tetragonal GaAl2BN4 (I-42m, no. 121), -0.8% (100) biaxial strain by DFT (PBEsol) → incompressibility 238 GPa
hexagonal close-packed yttrium, under 3 GPa by MACE-MPA-0 (machine-learned potential) → atomic volume 30 Å³/atom; vs experiment: Y (P63/mmc) at ambient pressure: volume = 33.79 Å³/atom (diffraction)